Calculated properties

CuIn4 (C2/m) (at 1.5 GPa) was studied in PBEsol, where its computed Eg equals 0.00 eV.

FeTaSe₄ (P6̄m2) was studied in rev-vdW-DF2, where its electronic density of states near the Fermi level (within about 0.2 eV) equals 0.709 states/eV per atom, its electron spin polarization in an energy window around EF equals -15.68 % and its largest single-site spin moment (m_max) equals 1.624 μB.

Within HSE06, hexagonal Na₃Sb (P6₃/mmc) is found to have a computed minimum direct energy gap of 1.078 eV. In the lab, it shows a band gap of 1.1 eV (α).

HfNb₃O₈ (Immm) was studied in LDA, where its heat of formation equals -3.19 eV atom⁻¹.

Within PW91, SrCaFeNbO₆ (F4̄3m) (remark: doubtful: it includes the strain energy of another functional's geometry) is found to have a heat of formation of -2.53 eV atom⁻¹.

Within PBE, PbFCl-type ZrOS (+1% biaxial strain in the (001) plane) is found to have a lowest zone-center optical phonon frequency (negative if imaginary) of 158.0 cm-1.

Cu₂CdSiO₄ (P3̄m1) (on the lattice of Cu2ZnSiO4) was studied in PBEsol, where its computed Eg equals 0.00 eV.

Within PBE+D3(BJ), Mo₃ReS₈ (Imm2) (+0.75% uniaxial strain along [100]) is found to have a distance from molybdenum to the furthest atom in its first coordination sphere of 2.434 Å and a mean transverse normal strain of -0.176 %.

Within r2SCAN, a sheet of SnSSe (+2.4% uniaxial strain along a shortest lattice vector) (remark: doubtful) is found to have a conduction band minimum below the vacuum level of 5.54 eV.

Within PET-OMAD-S+D3(BJ) (machine-learned potential), KMgLaTeO₆ (F4̄3m) (remark: without LO-TO splitting) is found to have a highest Γ-point phonon frequency of 810 cm-1.

VSn₃S₈ (P2/m) (-2.4% uniaxial strain along [010]) was studied in PBE+D3(BJ), where its average volume per atom equals 20.9 Å³/atom.

Within WC, LiSc₂Pt (Fm3̄m) is found to have an electronic density of states near the Fermi level (within about 0.2 eV) of 0.724 states/eV per atom and a mean Fermi velocity ⟨vF⟩ of 2.320 10⁵ m/s.

Cd₂MgSeTe₂ (P3m1) (-1% biaxial strain in the (0001) plane) was studied in PBE, where its elastic strain energy equals 1.598 meV atom⁻¹ and its direction-averaged in-plane stress σip (positive for tension) equals -0.689 GPa.

delafossite ScCuO2 (R-3m) (+1.2% uniaxial strain along [0001]) was studied in PET-OMAD-S (machine-learned potential), where its average volume per atom equals 12.6 Å³/atom. In experiments on unstrained ScCuO2 (R-3m), the volume is 12.75 Å³/atom (diffraction).

zinc-blende HgSe was studied in PBEsol, where its bulk modulus K equals 51 GPa. Experiment gives HgSe (F-43m) a bulk modulus of 48.3 GPa.

Within PBE, BaHf₃O₆ (P4/mmm) is found to have an average volume per atom of 14.1 Å³/atom.

Within PBEsol, Ta₃GeSn₂ (P3m1) (remark: doubtful: it includes the strain energy of another functional's geometry) is found to have a heat of formation of 0.40 eV atom⁻¹.

Within SevenNet-l3i5 (machine-learned potential), Li₂PtGa (F4̄3m) is found to have an average volume per atom of 14.0 Å³/atom. When it is measured, the volume is 13.97 Å³/atom (diffraction).

Within PBEsol, ordered CdS₀.₆Se₀.₄ (R3m) (+1% biaxial strain in the (0001) plane) is found to have a mh* (harmonic average over directions) of 0.213 m_0, an elastic strain energy of 1.251 meV atom⁻¹ and a direction-averaged in-plane stress σip (positive for tension) of 0.925 GPa.

Within r2SCAN, ordered Sc₀.₅In₀.₅N (R3̄m) is found to have a mh* (harmonic average over directions) of 0.433 m_0.

Nb₄VC₅ (R3̄m) (at 6 GPa) was studied in PBEsol, where its electronic density of states near the Fermi level (within about 0.2 eV) equals 0.413 states/eV per atom.

NbTi₃Si₂Ge₂ (Pmmm) was studied in PBEsol, where its cell parameter a equals 3.606 Å, its b-axis lattice constant equals 4.484 Å, its c-axis lattice parameter equals 7.511 Å, its density equals 5.988 g/cm³, its ⟨dNN⟩ equals 2.595 Å and its shortest Ti nearest-neighbour distance equals 2.571 Å.

CoPt2NiGe4 (Pm) (-0.8% uniaxial strain along [100]) was studied in r2SCAN, where its cell parameter a equals 5.377 Å, its b-axis lattice constant equals 3.600 Å, its c-axis lattice parameter equals 6.072 Å, its density equals 11.28 g/cm³, its ⟨dNN⟩ equals 2.383 Å and its shortest Pt nearest-neighbour distance equals 2.480 Å.

Within LDA, ZrTe₂ (P3̄m1) (+1.5% biaxial strain in the (0001) plane) (remark: without LO-TO splitting) is found to have a highest Γ-point phonon frequency of 217 cm-1.